Within r2SCAN+rVV10, without spin-orbit coupling, over all directions, Cu2ZnSnS4 (I-42m) is found to have a me* of 0.13 mₑ. Within derived from a search for surface states (r2SCAN+rVV10), cubic Al₄SbAs₃ (P4̄3m) is found to have a bulk bandgap retention at the surface with a semilocal functional of 99 %. Within DFT-r2SCAN, orthorhombic Ta₄GaC₂ (Cmcm) is found to have an enthalpy of formation of -0.57 eV per atom. triclinic Sr₃Ga₃N₅ (P1̄) was studied in G₀W₀@r2SCAN (with r2SCAN's spin-orbit coupling added), where its theoretical G0W0+SOC direct band gap equals 2.76 eV and its theoretical minimum direct gap minus fundamental gap from G0W0 with spin-orbit coupling equals 0.00 eV. Within DFT-r2SCAN, Fe2AlO4 spinel (Fd-3m) is found to have a ρ of 4.77 g/cm³, a signed distance to the hull of all other phases (positive above) of 65 meV/atom, an atomisation energy per atom of 5.61 eV per atom and an electronic density of states at the Fermi level N(EF) of 0.47 per eV per atom. Within DFT-r2SCAN, orthorhombic Mn₃Pt₅ (Cmmm) is found to have an elongation of the Wulff shape of 1.01, a flatness of the Wulff construction of 1, a surface energy weighted by Wulff facet area fractions of 1.89 J/m^2, a formation energy E_f of 5 nm NPs of -0.416 eV per atom and a sphericity of the Wulff shape of 0.93. Within DFT-HSE06, tetragonal spinel LiZnNbO4 (P4322) is found to have an enthalpy of formation of -2.35 eV per atom. Within DFT-r2SCAN, half-Heusler VCoSb is found to have a largest site-resolved magnetic moment of 1.56 Bohr magnetons, a μ0M of 0.24 T and an absolute spin polarisation at the Fermi level of 100 %. As measured, it has a saturation moment per atom of 0.06 μB (C1b, annealed at 850 C, weak itinerant ferromagnet, static magnetization). kotulskite (palladium monotelluride) was studied in r2SCAN+rVV10, where its volume per atom equals 21.5 Å3/atom. In the lab, it shows a volume of 21.17 Å³/atom (diffraction). Within DFT-HSE06, rhombohedral zinc phosphorus trisulfide (R3̄) is found to have a theoretical minimum vertical gap between the valence and conduction bands of 3.60 eV. Zn2SiO4-III (Pnma) was studied in r2SCAN+rVV10, where its magnetization M equals 0.00 Bohr magnetons per atom. Ag4Hg3Sn2Se9 (P1) was studied in DFT-r2SCAN, where its r2SCAN-calculated ε_inf equals 9.53. Within r2SCAN+U ΔSCF, scaled to measurement, monoclinic NaBa₄B₁₀O₁₈ClF₂ (P2₁/c) is found to have an estimated lowest 4f→5d absorption energy of Ce³⁺ of 4.15 eV. an orthorhombic Y₃SiN₂(101) slab (Pmmn) was studied in r2SCAN+rVV10, where its electron work function equals 3.21 eV. Within DFT-r2SCAN, Mg15PbB144N16 (R3m) is found to have an enthalpy of formation of -0.41 eV per atom. The (001) surface of Fe5Pd7 (P4/mmm) was studied in DFT-PBEsol, where its surface energy γ equals 1.92 J/m^2.